Simulation summary

ZrNa<sub>2</sub>S<sub>3</sub> (space group C2/m) / DFT-HSE06 / calculated smallest direct band-gap energy E<sub>g</sub>,dir: 2.83 eV
NaBaBO3 (space group C2/m) / PBE0 / calculated smallest direct band-gap energy E<sub>g</sub>,dir: 6.23 eV / density: 4.47 g cm⁻³ / E<sub>compound</sub> − E<sub>competing</sub> phases: -46 meV per atom
Ga<sub>2</sub>Co<sub>2</sub>Se<sub>2</sub>S<sub>3</sub> (space group C2) / DFT-r2SCAN / calculated smallest direct band-gap energy E<sub>g</sub>,dir: 1.44 eV
LiBeCl3 (space group Cmc21) / DFT-PBE / calculated smallest direct band-gap energy E<sub>g</sub>,dir: 5.89 eV
MgLiP (space group P6<sub>3</sub>mc) / DFT-r2SCAN / calculated smallest direct band-gap energy E<sub>g</sub>,dir: 2.71 eV
Cs2LiScBr6 (space group Fm-3m) / DFT-HSE06 / calculated smallest direct band-gap energy E<sub>g</sub>,dir: 4.39 eV
Tl<sub>3</sub>SeF (space group Cmcm) / DFT-HSE06 / calculated smallest direct band-gap energy E<sub>g</sub>,dir: 1.43 eV
CuTiRbAs<sub>2</sub> (space group I-4m2) / DFT-HSE06 / calculated smallest direct band-gap energy E<sub>g</sub>,dir: 1.64 eV
HgBaGeS<sub>4</sub> (space group Ama2) / DFT-HSE06 / calculated smallest direct band-gap energy E<sub>g</sub>,dir: 2.99 eV
AlGaBi<sub>2</sub>O<sub>6</sub> (space group Cm) / DFT-HSE06 / calculated smallest direct band-gap energy E<sub>g</sub>,dir: 3.86 eV
CoLi<sub>2</sub>O<sub>3</sub> (space group C2/m) / DFT-r2SCAN / calculated smallest direct band-gap energy E<sub>g</sub>,dir: 0.48 eV
ZrH<sub>2</sub>P<sub>2</sub>O<sub>6</sub> (space group P-3m1) / r2SCAN+rVV10 / calculated smallest direct band-gap energy E<sub>g</sub>,dir: 4.85 eV
ScCu<sub>3</sub>Se<sub>3</sub> (space group R-3) / DFT-HSE06 / calculated smallest direct band-gap energy E<sub>g</sub>,dir: 1.84 eV
HeAl2F6 (space group Fd-3m) / DFT-r2SCAN / calculated smallest direct band-gap energy E<sub>g</sub>,dir: 10.01 eV
TlRbTe<sub>2</sub> (space group I4/mcm) / DFT-HSE06 / calculated smallest direct band-gap energy E<sub>g</sub>,dir: 1.25 eV
Ba<sub>5</sub>O<sub>2</sub>S<sub>3</sub> (space group I4/mmm) / DFT-HSE06 / calculated smallest direct band-gap energy E<sub>g</sub>,dir: 1.45 eV
Na<sub>2</sub>KBrF<sub>2</sub> (space group P4/mmm) / DFT-HSE06 / calculated smallest direct band-gap energy E<sub>g</sub>,dir: 5.78 eV
Nb<sub>2</sub>Mg<sub>3</sub>Na<sub>4</sub>O<sub>10</sub> (space group P1) / DFT-r2SCAN / calculated smallest direct band-gap energy E<sub>g</sub>,dir: 4.27 eV
TiAs<sub>2</sub>O<sub>7</sub> (space group C2/c) / DFT-HSE06 / calculated smallest direct band-gap energy E<sub>g</sub>,dir: 4.81 eV
PdFeCsF<sub>6</sub> (space group Imma) / DFT-r2SCAN / calculated smallest direct band-gap energy E<sub>g</sub>,dir: 0.94 eV
YNO<sub>4</sub> (space group I4<sub>1</sub>/amd) / DFT-r2SCAN / calculated smallest direct band-gap energy E<sub>g</sub>,dir: 4.26 eV
PtK<sub>2</sub>As<sub>2</sub> (space group Cmcm) / DFT-r2SCAN / calculated smallest direct band-gap energy E<sub>g</sub>,dir: 0.44 eV
KYbMg2O4 (space group P4/mmm) / DFT-r2SCAN / calculated smallest direct band-gap energy E<sub>g</sub>,dir: 0.95 eV
AuLu<sub>2</sub>TlSe<sub>4</sub> (space group R-3m) / DFT-HSE06 / calculated smallest direct band-gap energy E<sub>g</sub>,dir: 2.50 eV
Fe<sub>2</sub>P<sub>2</sub>O<sub>7</sub> (space group P-1) / r2SCAN+U / calculated smallest direct band-gap energy E<sub>g</sub>,dir: 3.45 eV
Tl<sub>3</sub>SbTe<sub>4</sub> (space group I-43m) / DFT-HSE06 / calculated smallest direct band-gap energy E<sub>g</sub>,dir: 0.39 eV
BeB<sub>2</sub>F<sub>8</sub> (space group I-42d) / DFT-HSE06 / calculated smallest direct band-gap energy E<sub>g</sub>,dir: 10.71 eV
alpha-GeSe (space group Pnma) / DFT-HSE06 / calculated smallest direct band-gap energy E<sub>g</sub>,dir: 0.34 eV; vs measured: smallest direct gap 1.21 eV (orthorhombic layered, 300 K, photoreflectance)
Lu<sub>2</sub>PbO<sub>4</sub> (space group Cmcm) / DFT-HSE06 / calculated smallest direct band-gap energy E<sub>g</sub>,dir: 3.59 eV
OsBiO<sub>4</sub> (space group C2/c) / DFT-r2SCAN / calculated smallest direct band-gap energy E<sub>g</sub>,dir: 0.70 eV
HSiBO<sub>3</sub> (space group R3) / DFT-HSE06 / calculated smallest direct band-gap energy E<sub>g</sub>,dir: 7.93 eV
VFe<sub>3</sub>O<sub>6</sub> (space group Pna2<sub>1</sub>) / r2SCAN+U / calculated smallest direct band-gap energy E<sub>g</sub>,dir: 1.16 eV